First-principles data

[r²SCAN+D3(BJ)-ATM] tetragonal Sn3GeO8 (P-4m2), +2% biaxial strain in (110), no Poisson relaxation: calculated band gap = 1.4 eV
[DD-RSH-CAM] elpasolite Cs2KInF6: calculated band gap = 11.5 eV
[HSE06] Y4NiCu3 (P4/mmm), on the lattice of Sc4NiCu3: calculated band gap = 0.0 eV
[HSE06] trigonal Ni2In2Sb (P-3m1): calculated band gap = 0.0 eV
[PBEsol] hexagonal La2O3, [0001]–[11-20] shear strain: +2.4%: calculated band gap = 3.8 eV; vs lab value: unstrained La2O3 (P-3m1): band gap = 6.0 eV
[PBEsol+DMFT] tetragonal HfNbO4 (I-4m2), at 8 GPa: calculated band gap = 0.0 eV
[HSE06] Y3GaN (Pm-3m), -0.8% uniaxial strain along [001]: calculated band gap = 0.0 eV
[PBEsol+DMFT] monoclinic MoGaOCl4 (C2): calculated band gap = 0.4 eV
[revPBE0] rhombohedral Ga3InN4 (R3m): calculated band gap = 2.4 eV; vs lab value: Ga3InN4 (alloy, P63mc): band gap = 2.55 eV (film, 105 nm, 295 K, optical transmission)
[GLLB-SC] tetragonal Be2ZnHgS4 (P-42m), +1% (001) biaxial strain: calculated band gap = 3.2 eV
[SCAN0] AlBPSb (P3m1), +2% biaxial strain in the (0001) plane: calculated band gap = 2.1 eV
[HSE06] hexagonal CaSe (P63/mmc): calculated band gap = 3.2 eV; vs lab value: CaSe (NaCl structure, Fm-3m): band gap = 3.85 eV (2 K, indirect, X-Gamma)
[HISS] tetragonal AuNiP (P4/nmm): calculated band gap = 0.0 eV
[SG4] orthorhombic MoCu3 (Pmmm): calculated band gap = 0.0 eV
[HSE06] cubic Na2Pt (Fm-3m): calculated band gap = 1.0 eV
[HISS] cubic PtCd2 (Fm-3m): calculated band gap = 0.0 eV